Benchmark for BaMg2Si2O7 (C2/c)

### Volume
| source | value | notes |
|---|---|---|
| expt. | 13.19 Å³/atom | diffraction |
| rigid-ion Morse (force field) | 13.31 Å³/atom | calculated |
| r2SCAN+D3(BJ)-ATM+SOC | 13 Å³/atom | calculated |
| HSE | 13.32 Å³/atom | calculated |
| GGA-PBEsol | 13.08 Å³/atom | calculated |
| r²SCAN | 13.17 Å³/atom | calculated |
| PET-MAD-S 1.6 (machine-learned potential) | 13.15 Å³/atom | calculated |
| PET-OMAD-S (machine-learned potential) | 13.12 Å³/atom | calculated |